## ZnMn2O4 [I41/amd]
r2SCAN+U results
remark: without scattering by spins
lattice thermal conductivity along a at 300 K by the Boltzmann equation in r2SCAN+U: 22.42 W/(m K)
lattice thermal conductivity along b at 300 K by the Boltzmann equation in r2SCAN+U: 22.42 W/(m K)
lattice thermal conductivity along c at 300 K by the Boltzmann equation in r2SCAN+U: 13.69 W/(m K)
lattice thermal conductivity in its best direction at 300 K by the Boltzmann equation in r2SCAN+U: 22.42 W/(m K)
mean lattice thermal conductivity with one isotope of each element at 300 K by the Boltzmann equation in r2SCAN+U: 19.74 W/(m K)

## CaNi2F6 [P-31m]
r2SCAN+U results
remark: without scattering by spins
lattice thermal conductivity along a at 300 K by the Boltzmann equation in r2SCAN+U: 8.83 W/(m K)
lattice thermal conductivity along b at 300 K by the Boltzmann equation in r2SCAN+U: 8.83 W/(m K)
lattice thermal conductivity along c at 300 K by the Boltzmann equation in r2SCAN+U: 5.74 W/(m K)
lattice thermal conductivity in its best direction at 300 K by the Boltzmann equation in r2SCAN+U: 8.83 W/(m K)
mean lattice thermal conductivity with one isotope of each element at 300 K by the Boltzmann equation in r2SCAN+U: 7.85 W/(m K)

## GaCrTeO6 [P4_2nm]
r2SCAN+U results
remark: without scattering by spins
lattice thermal conductivity along a at 300 K by the Boltzmann equation in r2SCAN+U: 25.79 W/(m K)
lattice thermal conductivity along b at 300 K by the Boltzmann equation in r2SCAN+U: 25.79 W/(m K)
lattice thermal conductivity along c at 300 K by the Boltzmann equation in r2SCAN+U: 29.22 W/(m K)
lattice thermal conductivity in its best direction at 300 K by the Boltzmann equation in r2SCAN+U: 29.22 W/(m K)
mean lattice thermal conductivity with one isotope of each element at 300 K by the Boltzmann equation in r2SCAN+U: 27.67 W/(m K)

## K2NiO2 [I4/mmm]
r2SCAN+U results
remark: without scattering by spins
lattice thermal conductivity along a at 300 K by the Boltzmann equation in r2SCAN+U: 3.27 W/(m K)
lattice thermal conductivity along b at 300 K by the Boltzmann equation in r2SCAN+U: 3.27 W/(m K)
lattice thermal conductivity along c at 300 K by the Boltzmann equation in r2SCAN+U: 4.82 W/(m K)
lattice thermal conductivity in its best direction at 300 K by the Boltzmann equation in r2SCAN+U: 4.82 W/(m K)
mean lattice thermal conductivity with one isotope of each element at 300 K by the Boltzmann equation in r2SCAN+U: 3.82 W/(m K)

## orthorhombic CuGeO3 [Pmma]
r2SCAN+U+rVV10 results
remark: without scattering by spins
lattice thermal conductivity along a at 300 K by the Boltzmann equation in r2SCAN+U: 5.03 W/(m K)
lattice thermal conductivity along b at 300 K by the Boltzmann equation in r2SCAN+U: 20.97 W/(m K)
lattice thermal conductivity along c at 300 K by the Boltzmann equation in r2SCAN+U: 3.66 W/(m K)
mean lattice thermal conductivity with one isotope of each element at 300 K by the Boltzmann equation in r2SCAN+U: 10.04 W/(m K)
lattice thermal conductivity in its best direction at 300 K by the Boltzmann equation in r2SCAN+U: 20.97 W/(m K)

## CdNi2F6 [P-31m]
r2SCAN+U results
remark: without scattering by spins
lattice thermal conductivity along a at 300 K by the Boltzmann equation in r2SCAN+U: 7.09 W/(m K)
lattice thermal conductivity along b at 300 K by the Boltzmann equation in r2SCAN+U: 7.09 W/(m K)
lattice thermal conductivity along c at 300 K by the Boltzmann equation in r2SCAN+U: 5.56 W/(m K)
lattice thermal conductivity in its best direction at 300 K by the Boltzmann equation in r2SCAN+U: 7.09 W/(m K)
mean lattice thermal conductivity with one isotope of each element at 300 K by the Boltzmann equation in r2SCAN+U: 6.63 W/(m K)

## Dy3CrO6 [R-3]
r2SCAN+U results
remark: without scattering by spins
lattice thermal conductivity along a at 300 K by the Boltzmann equation in r2SCAN+U: 13.33 W/(m K)
lattice thermal conductivity along b at 300 K by the Boltzmann equation in r2SCAN+U: 13.33 W/(m K)
lattice thermal conductivity along c at 300 K by the Boltzmann equation in r2SCAN+U: 10.71 W/(m K)
lattice thermal conductivity in its best direction at 300 K by the Boltzmann equation in r2SCAN+U: 13.33 W/(m K)
mean lattice thermal conductivity with one isotope of each element at 300 K by the Boltzmann equation in r2SCAN+U: 12.50 W/(m K)

## KCrV2O7 [P2/c]
r2SCAN+U results
remark: without scattering by spins
lattice thermal conductivity along a at 300 K by the Boltzmann equation in r2SCAN+U: 1.33 W/(m K)
lattice thermal conductivity along b at 300 K by the Boltzmann equation in r2SCAN+U: 4.60 W/(m K)
lattice thermal conductivity along c at 300 K by the Boltzmann equation in r2SCAN+U: 5.86 W/(m K)
lattice thermal conductivity in its best direction at 300 K by the Boltzmann equation in r2SCAN+U: 5.86 W/(m K)
mean lattice thermal conductivity with one isotope of each element at 300 K by the Boltzmann equation in r2SCAN+U: 3.90 W/(m K)

## Ca5MnO6 [C2/m]
r2SCAN+U results
remark: without scattering by spins
lattice thermal conductivity along a at 300 K by the Boltzmann equation in r2SCAN+U: 4.78 W/(m K)
lattice thermal conductivity along b at 300 K by the Boltzmann equation in r2SCAN+U: 6.93 W/(m K)
lattice thermal conductivity along c at 300 K by the Boltzmann equation in r2SCAN+U: 5.19 W/(m K)
lattice thermal conductivity in its best direction at 300 K by the Boltzmann equation in r2SCAN+U: 6.93 W/(m K)
mean lattice thermal conductivity with one isotope of each element at 300 K by the Boltzmann equation in r2SCAN+U: 5.69 W/(m K)

## manganese chromite (MnCr2O4) [Fd-3m]
r2SCAN+U results
remark: without scattering by spins
lattice thermal conductivity along a at 300 K by the Boltzmann equation in r2SCAN+U: 36.01 W/(m K)
lattice thermal conductivity along b at 300 K by the Boltzmann equation in r2SCAN+U: 36.01 W/(m K)
lattice thermal conductivity along c at 300 K by the Boltzmann equation in r2SCAN+U: 36.01 W/(m K)
lattice thermal conductivity in its best direction at 300 K by the Boltzmann equation in r2SCAN+U: 36.01 W/(m K)
mean lattice thermal conductivity with one isotope of each element at 300 K by the Boltzmann equation in r2SCAN+U: 36.28 W/(m K)

## Mg5ZnO6 [C2/m]
r2SCAN+U results
lattice thermal conductivity along a at 300 K by the Boltzmann equation in r2SCAN+U: 18.86 W/(m K)
lattice thermal conductivity along b at 300 K by the Boltzmann equation in r2SCAN+U: 17.76 W/(m K)
lattice thermal conductivity along c at 300 K by the Boltzmann equation in r2SCAN+U: 18.48 W/(m K)
lattice thermal conductivity in its best direction at 300 K by the Boltzmann equation in r2SCAN+U: 19.31 W/(m K)
free path beyond which half of the heat is carried at 300 K by the Boltzmann equation in r2SCAN+U: 75.3 nm
mean lattice thermal conductivity with one isotope of each element at 300 K by the Boltzmann equation in r2SCAN+U: 18.89 W/(m K)

## ErCrTeO6 [P-31c]
r2SCAN+U results
remark: without scattering by spins
lattice thermal conductivity along a at 300 K by the Boltzmann equation in r2SCAN+U: 13.23 W/(m K)
lattice thermal conductivity along b at 300 K by the Boltzmann equation in r2SCAN+U: 13.23 W/(m K)
lattice thermal conductivity along c at 300 K by the Boltzmann equation in r2SCAN+U: 11.14 W/(m K)
lattice thermal conductivity in its best direction at 300 K by the Boltzmann equation in r2SCAN+U: 13.23 W/(m K)
mean lattice thermal conductivity with one isotope of each element at 300 K by the Boltzmann equation in r2SCAN+U: 12.72 W/(m K)

## MgMo2O4 [Fd-3m]
r2SCAN+U+rVV10 results
remark: without scattering by spins
lattice thermal conductivity along a at 300 K by the Boltzmann equation in r2SCAN+U: 29.27 W/(m K)
lattice thermal conductivity along b at 300 K by the Boltzmann equation in r2SCAN+U: 29.27 W/(m K)
lattice thermal conductivity along c at 300 K by the Boltzmann equation in r2SCAN+U: 29.27 W/(m K)
mean lattice thermal conductivity with one isotope of each element at 300 K by the Boltzmann equation in r2SCAN+U: 31.35 W/(m K)
lattice thermal conductivity in its best direction at 300 K by the Boltzmann equation in r2SCAN+U: 29.27 W/(m K)

## orthorhombic yttrium chromite
r2SCAN+U results
remark: without scattering by spins
lattice thermal conductivity along a at 300 K by the Boltzmann equation in r2SCAN+U: 9.61 W/(m K)
lattice thermal conductivity along b at 300 K by the Boltzmann equation in r2SCAN+U: 9.52 W/(m K)
lattice thermal conductivity along c at 300 K by the Boltzmann equation in r2SCAN+U: 9.69 W/(m K)
lattice thermal conductivity in its best direction at 300 K by the Boltzmann equation in r2SCAN+U: 9.69 W/(m K)
mean lattice thermal conductivity with one isotope of each element at 300 K by the Boltzmann equation in r2SCAN+U: 9.64 W/(m K)

## K2Cu3Ge5O14 [P-1]
r2SCAN+U results
remark: without scattering by spins
lattice thermal conductivity along a at 300 K by the Boltzmann equation in r2SCAN+U: 1.91 W/(m K)
lattice thermal conductivity along b at 300 K by the Boltzmann equation in r2SCAN+U: 2.08 W/(m K)
lattice thermal conductivity along c at 300 K by the Boltzmann equation in r2SCAN+U: 2.10 W/(m K)
lattice thermal conductivity in its best direction at 300 K by the Boltzmann equation in r2SCAN+U: 3.14 W/(m K)
mean lattice thermal conductivity with one isotope of each element at 300 K by the Boltzmann equation in r2SCAN+U: 2.27 W/(m K)

## zinc-blende cobalt(II) oxide
r2SCAN+U results
remark: without scattering by spins
lattice thermal conductivity along a at 300 K by the Boltzmann equation in r2SCAN+U: 73.71 W/(m K)
lattice thermal conductivity along b at 300 K by the Boltzmann equation in r2SCAN+U: 73.71 W/(m K)
lattice thermal conductivity along c at 300 K by the Boltzmann equation in r2SCAN+U: 73.71 W/(m K)
lattice thermal conductivity in its best direction at 300 K by the Boltzmann equation in r2SCAN+U: 73.71 W/(m K)
mean lattice thermal conductivity with one isotope of each element at 300 K by the Boltzmann equation in r2SCAN+U: 73.76 W/(m K)

## CsCu3O2 [P-3m1]
r2SCAN+U results
lattice thermal conductivity along a at 300 K by the Boltzmann equation in r2SCAN+U: 1.66 W/(m K)
lattice thermal conductivity along b at 300 K by the Boltzmann equation in r2SCAN+U: 1.66 W/(m K)
lattice thermal conductivity along c at 300 K by the Boltzmann equation in r2SCAN+U: 0.50 W/(m K)
lattice thermal conductivity in its best direction at 300 K by the Boltzmann equation in r2SCAN+U: 1.66 W/(m K)
free path beyond which half of the heat is carried at 300 K by the Boltzmann equation in r2SCAN+U: 3.2 nm
mean lattice thermal conductivity with one isotope of each element at 300 K by the Boltzmann equation in r2SCAN+U: 1.29 W/(m K)

## MnHfCl6 [P-31c]
r2SCAN+U+rVV10 results
remark: without scattering by spins
lattice thermal conductivity along a at 300 K by the Boltzmann equation in r2SCAN+U: 1.75 W/(m K)
lattice thermal conductivity along b at 300 K by the Boltzmann equation in r2SCAN+U: 1.75 W/(m K)
lattice thermal conductivity along c at 300 K by the Boltzmann equation in r2SCAN+U: 0.59 W/(m K)
mean lattice thermal conductivity with one isotope of each element at 300 K by the Boltzmann equation in r2SCAN+U: 1.37 W/(m K)
lattice thermal conductivity in r2SCAN+U with dispersion forces at 300 K in the best direction: 1.75 W/(m K)

## iron orthosilicate olivine
r2SCAN+U results
remark: without scattering by spins
lattice thermal conductivity along a at 300 K by the Boltzmann equation in r2SCAN+U: 2.29 W/(m K)
lattice thermal conductivity along b at 300 K by the Boltzmann equation in r2SCAN+U: 5.15 W/(m K)
lattice thermal conductivity along c at 300 K by the Boltzmann equation in r2SCAN+U: 4.75 W/(m K)
lattice thermal conductivity in its best direction at 300 K by the Boltzmann equation in r2SCAN+U: 5.15 W/(m K)
mean lattice thermal conductivity with one isotope of each element at 300 K by the Boltzmann equation in r2SCAN+U: 4.09 W/(m K)
measured: thermal conductivity = 3.16 W/(m K) (fayalite, 293 K), thermal conductivity = 3 W/(m K) (polycrystal, 94% dense, 295 K, quoted from Takeda et al.)

## GaSbO4 [Cmmm]
r2SCAN+U results
lattice thermal conductivity along a at 300 K by the Boltzmann equation in r2SCAN+U: 36.68 W/(m K)
lattice thermal conductivity along b at 300 K by the Boltzmann equation in r2SCAN+U: 18.95 W/(m K)
lattice thermal conductivity along c at 300 K by the Boltzmann equation in r2SCAN+U: 44.25 W/(m K)
lattice thermal conductivity in its best direction at 300 K by the Boltzmann equation in r2SCAN+U: 44.25 W/(m K)
free path beyond which half of the heat is carried at 300 K by the Boltzmann equation in r2SCAN+U: 61.9 nm
mean lattice thermal conductivity with one isotope of each element at 300 K by the Boltzmann equation in r2SCAN+U: 33.71 W/(m K)

## Zn2Al3CrO8 [R-3m]
r2SCAN+U results
remark: without scattering by spins
lattice thermal conductivity along a at 300 K by the Boltzmann equation in r2SCAN+U: 30.24 W/(m K)
lattice thermal conductivity along b at 300 K by the Boltzmann equation in r2SCAN+U: 30.24 W/(m K)
lattice thermal conductivity along c at 300 K by the Boltzmann equation in r2SCAN+U: 34.70 W/(m K)
lattice thermal conductivity in its best direction at 300 K by the Boltzmann equation in r2SCAN+U: 34.70 W/(m K)
mean lattice thermal conductivity with one isotope of each element at 300 K by the Boltzmann equation in r2SCAN+U: 32.78 W/(m K)

## MgMnO3 [R-3]
r2SCAN+U results
remark: without scattering by spins
lattice thermal conductivity along a at 300 K by the Boltzmann equation in r2SCAN+U: 24.46 W/(m K)
lattice thermal conductivity along b at 300 K by the Boltzmann equation in r2SCAN+U: 24.46 W/(m K)
lattice thermal conductivity along c at 300 K by the Boltzmann equation in r2SCAN+U: 18.34 W/(m K)
lattice thermal conductivity in its best direction at 300 K by the Boltzmann equation in r2SCAN+U: 24.46 W/(m K)
mean lattice thermal conductivity with one isotope of each element at 300 K by the Boltzmann equation in r2SCAN+U: 22.73 W/(m K)

## Ni3O4 [Cmmm]
r2SCAN+U results
remark: without scattering by spins
lattice thermal conductivity along a at 300 K by the Boltzmann equation in r2SCAN+U: 17.40 W/(m K)
lattice thermal conductivity along b at 300 K by the Boltzmann equation in r2SCAN+U: 18.24 W/(m K)
lattice thermal conductivity along c at 300 K by the Boltzmann equation in r2SCAN+U: 35.57 W/(m K)
lattice thermal conductivity in its best direction at 300 K by the Boltzmann equation in r2SCAN+U: 35.57 W/(m K)
mean lattice thermal conductivity with one isotope of each element at 300 K by the Boltzmann equation in r2SCAN+U: 24.69 W/(m K)

## Ga4V2O9 [C2/c]
r2SCAN+U results
remark: without scattering by spins
lattice thermal conductivity along a at 300 K by the Boltzmann equation in r2SCAN+U: 8.49 W/(m K)
lattice thermal conductivity along b at 300 K by the Boltzmann equation in r2SCAN+U: 7.52 W/(m K)
lattice thermal conductivity along c at 300 K by the Boltzmann equation in r2SCAN+U: 9.48 W/(m K)
lattice thermal conductivity in its best direction at 300 K by the Boltzmann equation in r2SCAN+U: 9.48 W/(m K)
mean lattice thermal conductivity with one isotope of each element at 300 K by the Boltzmann equation in r2SCAN+U: 8.52 W/(m K)